First-principles data

When a 2D form of MgPSe3 [No. 148] (3 layers) is calculated with HSEsol, the calculated smallest direct gap is 2.980 eV.

When Cs2NbSeCl5(100) [No. 107] (14.6 Å film) is calculated with HSE12, the calculated smallest direct gap is 3.125 eV.

We ran HSE12s on a 2D form of AgPbI3 [No. 36] (2 layers) and found that its calculated smallest direct gap is 3.165 eV.

We ran rev-vdW-DF2 on LiAuH2 [R-3m] and found that its calculated smallest direct gap is 0.595 eV.

We ran HSE06@PBE on the (010) surface of InGaAl2P2Sb2 [Cm] (4.1 Å film) and found that its calculated smallest direct gap is 2.306 eV.

When the (110) surface of YTaN2O [Pmc21] (9.0 Å film) is calculated with r²SCAN, the calculated smallest direct gap is 2.119 eV. In experiments on bulk YTaN2O (alloy, Pnma), the band gap is 2.1 eV (diffuse reflectance).

When Rb2Se5(010) [No. 12] (17.0 Å film) is calculated with HSE12, the calculated smallest direct gap is 1.853 eV.

We ran HSE12 on GeSi3(001) [No. 59] (21.9 Å film, hydrogen-capped) and found that its calculated smallest direct gap is 1.624 eV.

When a 2D form of Ga2SeS [No. 160] (1 layer) is calculated with LDA, the calculated smallest direct gap is 2.389 eV.

We ran sX-LDA on Sr2SiF8(001) [No. 12] (4.4 Å film) and found that its calculated smallest direct gap is 8.605 eV.

We ran HSE06 on LaYSc2O6(010) [No. 31] (11.5 Å film) and found that its calculated smallest direct gap is 4.804 eV.

When the (100) surface of CdZn4O5 [I-4] (7.3 Å film) is calculated with HSE03, the calculated smallest direct gap is 2.070 eV.

We ran HSE12s on the (11-20) surface of KPF6 [R-3] (14.6 Å film) and found that its calculated smallest direct gap is 10.49 eV.

We ran r²SCAN on the (11-20) surface of La2LuScO6 [P3m1] (7.4 Å film) and found that its calculated smallest direct gap is 3.402 eV.

When Ti2RuNiSb2(110) [No. 122] (4.2 Å film) is calculated with PBEsol (remark: doubtful: the gap is so narrow that the bands may be crossed or inverted), the calculated smallest direct gap is 0.138 eV.

We ran HISS on the (010) surface of Sr2AuN [P21/m] (7.8 Å film) (remark: doubtful: the gap is so narrow that the bands may be crossed or inverted) and found that its calculated smallest direct gap is 0.112 eV.

When InSb3Se6(010) [No. 11] (8.2 Å film) is calculated with HSE06, the calculated smallest direct gap is 1.688 eV.

When a sheet of Pt2S3Se [P21/m] (2 layers) is calculated with HSE06+D3, the calculated smallest direct gap is 1.929 eV.

We ran PBEsol on the (110) surface of La2OSe2 [Cmc21] (4.0 Å film) and found that its calculated smallest direct gap is 1.883 eV.

We ran vdW-DF2 on Si2CSn(100) [No. 42] (5.5 Å film) and found that its calculated smallest direct gap is 0.543 eV.

When MgZn2S2Te [Imm2] is calculated with HSE12, the calculated smallest direct gap is 2.547 eV.

We ran HSE06 on NaIBr2(11-20) [No. 194] (11.5 Å film) and found that its calculated smallest direct gap is 2.504 eV.

When the (010) surface of CsPdBr3 [C2/m] (10.7 Å film) is calculated with HSE12+SOC, the calculated smallest direct gap is 3.313 eV.

We ran HISS on a sheet of CdClI [P21/m] (3 layers) and found that its calculated smallest direct gap is 4.126 eV.

When AlB2P2As(100) [No. 5] (15.4 Å film) is calculated with HSE06, the calculated smallest direct gap is 1.134 eV.

We ran HISS on a (100)-oriented slab of YAl3O6 (about 10 Å thick (on the ordered crystal's own axes)) and found that its calculated smallest direct gap is 4.965 eV.

We ran HSE06 on LaTl5S4(100) [No. 12] (16.6 Å film) and found that its calculated smallest direct gap is 1.800 eV.

We ran HSEsol on GaAl2PSb2(010) [No. 8] (8.4 Å film) and found that its calculated smallest direct gap is 1.631 eV.

When La2WN4(010) [No. 70] (13.3 Å film) is calculated with BEEF-vdW, the calculated smallest direct gap is 1.212 eV.

We ran N12-SX on the (010) surface of AgZnGaSe3 [Cm] (10.0 Å film) and found that its calculated smallest direct gap is 2.312 eV.

We ran r²SCAN+D3(BJ) on NaAlP2Se6 [C2] and found that its calculated smallest direct gap is 2.610 eV.

When Hg5S2Se2Te(100) [No. 119] (4.3 Å film) is calculated with PBEsol, the calculated smallest direct gap is 0.756 eV.